Benchmark for C6H6CrN4S2 (P212121)

Volume. Calculations give 12.8 Å³/atom with r²SCAN+rVV10. In the lab it is 13.91 Å³/atom (295 K, diffraction).